* BaYbPBr (space group R3m): DFT (PBE) lowest optical phonon frequency at Γ (imaginary shown as negative) 57.45 cm^-1, one-third of the trace of the high-frequency dielectric tensor 5.878
* AlCo (space group No. 187), Ru replacing Co, 1 out of 18: DFT (PBEsol) (remark: doubtful) net magnetic moment of the simulation cell (spin only) 8.79 μB
* Ge(10-11) slab (space group No. 194), film thickness 9.3 Å: vdW-DF2 (remark: doubtful: it includes the strain energy of another functional's geometry) surface formation energy -0.04 J m-2 [experiment: Ge (Fd-3m): surface energy 1.06 J/m² ({111} implied)]
* θ-Al2O3(100) slab, film thickness 11.4 Å: DFT (LDA) ⟨d_NN⟩ 1.778 Å, z_max − z_min of the slab's atomic positions 9.531 Å, minimum distance between any two atoms 1.743 Å
* CuPt-ordered Ga0.5Al0.5As(11-20) slab, film thickness 16.0 Å: optB88-vdW calculated E_gap 0.96 eV
* Nb2CN (space group P-6m2): DFT (LDA) density of electronic states g(E) within roughly 0.4 eV on either side of the Fermi level 0.477 states/eV per atom
* Lu2S3 (space group No. 167): DFT (r2SCAN) calculated E_gap 2.87 eV [experiment: band gap 3.2 eV]
* CuPt-ordered InAs0.5Sb0.5(11-20) slab (space group No. 160), film thickness 11.1 Å: DFT (r2SCAN) (remark: doubtful: it includes the strain energy of another functional's geometry) surface formation energy 0.46 J m-2
* TaNbAsP(010) slab (space group No. 44), film thickness 5.1 Å: DFT (PBEsol) surface formation energy 2.83 J m-2
* wurtzite CdSe (space group P63mc), (10-10) surface, 14.9 Å film: DFT (PBEsol) ⟨d_NN⟩ 2.596 Å, z_max − z_min of the slab's atomic positions 12.89 Å, minimum distance between any two atoms 2.518 Å
* SnSi2CGe2 (space group No. 156), Bi replacing Ge (next to 3 Si and 1 Sn), 1 out of 8: DFT (LDA) ΔE_sub 1.76 eV
* Ge8S4Te3Se (space group No. 8): revPBE (remark: doubtful: it includes the strain energy of another functional's geometry) Ge2SSe–Ge2STe mixing energy (Pmn21 endmembers as reference) 2.974 meV per atom
* MgCdZn3Se5(11-20) slab (space group No. 160), film thickness 8.2 Å: hybrid DFT (HSE06) calculated E_gap 2.98 eV
* TiNiGe (space group No. 62): DFT (PBEsol) volume per atom 13.5 Å^3/atom
* PdPt3 (space group No. 221): DFT (PBE) calculated E_gap 0.00 eV
* SiGe (space group Imm2), neutral Si vacancy (site 4 of 5), 30-atom cell, Ge-rich: DFT (PBEsol) energy of formation 3.07 eV